Compound, Space group, Case, experiment, Functional, Remark, Result
CdZnSSe, "Pmm2, orthorhombic", -1% biaxial strain parallel to (010), "Cd0.5Zn0.5S0.5Se0.5 (wurtzite, P63mc): band gap 2.45 eV (film, 300 K, optical transmission)", PBEsol, -, theoretical lowest direct bandgap 0.893 eV
TaSi2C3, "P3m1, trigonal", -1% biaxial strain parallel to (0001), -, r2SCAN, -, N(E) within ~0.2 eV of E_F 0.360 states/eV per atom
δ-TaN, -, -, -, WC, doubtful, N(E) within ~0.2 eV of E_F 0.382 states/eV per atom
Cd3In2GeO8, Cm, "+2.25% biaxial strain in the (001) plane, other dimensions held", -, SevenNet-0 (machine-learned potential), -, E(ε) − E(0) 11.52 meV atom⁻¹; average of the two in-plane principal stresses (tension taken as positive) 5.485 GPa
CaCuO2, "P4/mmm, tetragonal", -, -, revPBE, -, N(E) within ~0.2 eV of E_F 0.181 states/eV per atom; avg. Fermi velocity v_F 6.571 10⁵ m/s
PbCd2S3, "Cc, monoclinic", -1.2% strain applied along the [010] axis, -, RPBE, -, average electron effective mass 0.71 m_0
β-Si3N4, -, -1% biaxial strain parallel to (0001), -, PBE, doubtful, E(ε) − E(0) 3.734 meV atom⁻¹
ordered W0.5Mo0.5O3, "Pm, monoclinic", +1.5% biaxial strain parallel to (001), -, rVV10, -, mean atomic volume 13.0 Å³/atom
WMoSe2Te2, "P3m1, trigonal", "+1.5% uniaxial deformation along [11-20], cell otherwise fixed", -, RPBE, doubtful, average electron effective mass 0.59 m_0
TiAl, P4/nmm, "-1.5% uniaxial strain along [100], other dimensions held", -, MEAM (force field), -, "E(ε) − E(0) 2.191 meV atom⁻¹; uniaxial stress (+ tensile, − compressive) -2.844 GPa"
TaWMo2As4, "P-6m2, hexagonal", -, -, SevenNet-l3i5 (machine-learned potential), without LO-TO splitting, highest optical phonon frequency at Γ 264 1/cm
Na2TaNbO6, "Fm-3m, cubic", +1% strain applied along the [110] axis, -, PBEsol, -, mean atomic volume 12.3 Å³/atom
alpha-rhombohedral B, -, +1.5% strain applied along the [1-100] axis, -, PBEsol, -, "E(ε) − E(0) 1.790 meV atom⁻¹; uniaxial stress (+ tensile, − compressive) 6.458 GPa"
beta-Li3N, -, +1.5% biaxial strain parallel to (10-10), -, HSE06@PBE, -, theoretical lowest direct bandgap 3.353 eV
BaMn2Bi2, "I4/mmm, tetragonal", keeping the BaMn2Sb2 lattice, -, PBEsol, -, total magnetic moment per atom 1.43 μB/atom
IrAu, "Pm-3m, cubic", -, -, LDA, -, N(E) within ~0.2 eV of E_F 1.483 states/eV per atom; largest atomic spin magnetic moment 0.001 Bohr magnetons
Fe5Co4Pd, "P4/mmm, tetragonal", "(001) plane strained biaxially by +2%, remaining dimensions unchanged", -, CHGNet 0.3.0 (machine-learned potential), -, E(ε) − E(0) 6.565 meV atom⁻¹; average of the two in-plane principal stresses (tension taken as positive) 4.547 GPa
Ge3Si, R3m, -, -, GFN1-xTB (tight binding), -, theoretical energy gap 0.21 eV
Pb3HfNb2O9, "Cmmm, orthorhombic", -1.2% biaxial strain parallel to (001), -, PBEsol, -, N(E) within ~0.4 eV of E_F 0.306 states/eV per atom; average of the two in-plane principal stresses (tension taken as positive) -5.063 GPa
IrCu2, "P-3m1, trigonal", -, -, PBEsol, -, mean atomic volume 12.5 Å³/atom
2H-WTe2, "P63/mmc, hexagonal", -, -, LDA, -, lowest zone-centre optic mode frequency (negative when imaginary) 29.84 1/cm
AgCd, "Pm-3m, cubic", -, -, r²SCAN+rVV10, -, N(E) within ~0.2 eV of E_F 0.242 states/eV per atom
BaSrZrTiO6, "Pmm2, orthorhombic", -, -, PBE, -, cell parameter a 5.755 Å; lattice parameter b 5.762 Å; c lattice constant 4.210 Å; crystal density 5.473 g cm⁻³; mean nearest-neighbour (NN) spacing 2.127 Å; minimum first-shell coordination distance d_min of Ba 2.859 Å
ordered W0.5Mo0.5Te2, "P-6m2, hexagonal", -, -, LDA+SOC, -, hole conductivity effective mass (directional harmonic mean) 0.401 m_0
SnCd2Se3, "I4/mmm, tetragonal", -, -, LDA, -, N(E) within ~0.2 eV of E_F 0.210 states/eV per atom
BaCu, "Pm-3m, cubic", -, -, PBE, -, N(E) within ~0.2 eV of E_F 0.966 states/eV per atom; avg. Fermi velocity v_F 5.103 10⁵ m/s; energy per atom referenced to the P63/mmc structure 141.2 meV atom⁻¹
GeSiO3, Pm-3m, -, -, HSE06, -, theoretical lowest direct bandgap 3.526 eV
ScInY2O6, "R3, rhombohedral", -, -, r²SCAN0, -, theoretical lowest direct bandgap 6.777 eV
Sr2HfSnO6, "Fm-3m, cubic", at a pressure of 4.5 GPa, -, PBE, doubtful, hole conductivity effective mass (directional harmonic mean) 1.210 m_0
CsAuO, "Cmcm, orthorhombic", -, CsAuO (I4/mmm): volume 26.54 Å³/atom (diffraction), PBE+U+D3, -, mean atomic volume 31.0 Å³/atom
Cr4NbN5, "Immm, orthorhombic", -, -, PET-OMat-S (machine-learned potential), -, enthalpy of formation -0.54 eV/atom
HfTa2Nb4N7, "Cm, monoclinic", -, -, PBE, -, N(E) within ~0.4 eV of E_F 0.366 states/eV per atom